DFT results

* PbMg2CdZn2Se6 in Cm: PET-OMat-S (machine-learned potential) Debye temperature from elastic constants 188.2 K
* 10H-silicon carbide in P3m1, uniaxially strained by +1% along [0001]: SevenNet-l3i5 (machine-learned potential) V/N 11 Å³ per atom; vs expt.: unstrained SiC (P3m1): volume = 10.34 Å³/atom (diffraction)
* AgTlSiSe4 in I-4: r2SCAN+SOC computed energy gap 0.9 eV
* LaAg2Al2 in I4/mmm, same cell size and shape as LaAg2Sn2: SOGGA11 mean density of states in a window of roughly ±0.2 eV centred on E_F 0.889 states/eV per atom
* Ag2CdSiTe4 in I-42m: PBE0 computed energy gap 1.7 eV
* MnRhPtGa in F-43m: PET-OMat-S (machine-learned potential) V/N 14 Å³ per atom
* chalcopyrite copper gallium diselenide in I-42d: PET-OMat-S (machine-learned potential) lattice thermal conductivity at 300 K, averaged over x, y and z 6.095 W/m·K, in-plane (⊥ c) lattice thermal conductivity at 300 K 5.978 W/m·K, lattice thermal conductivity in the c direction at 300 K 6.330 W/m·K, mean κ_lat of the monoisotopic crystal at T = 300 K 6.147 W/m·K
* CaAuMnSi2 in I-4m2: r2SCAN magnetic moment per atom 0.8 μ_B/atom
* BaZnO2 in Cmcm, -1% biaxial strain in the (001) plane: HSE06 computed minimum direct band gap 3.986 eV, strain energy 2.047 meV per atom, mean in-plane normal stress in the tension-positive convention -2.347 GPa
* SnGe6S3Te4 in Cm: SCAN+rVV10 computed minimum direct band gap 0.357 eV
* Ga5P4As in R3m: HISS computed minimum direct band gap 2.551 eV, hole effective mass (harmonic mean over directions) 0.243 m_0; vs expt.: GaP0.8As0.2 (alloy, F-43m): smallest direct gap = 2.44 eV (polycrystal, 1e+17 carriers per cm³, 300 K, electroreflectance)
* BaRhGa in P4/nmm, same cell size and shape as SrRhGa: r2SCAN lowest zone-center optical phonon frequency (negative if imaginary) 62.87 cm-1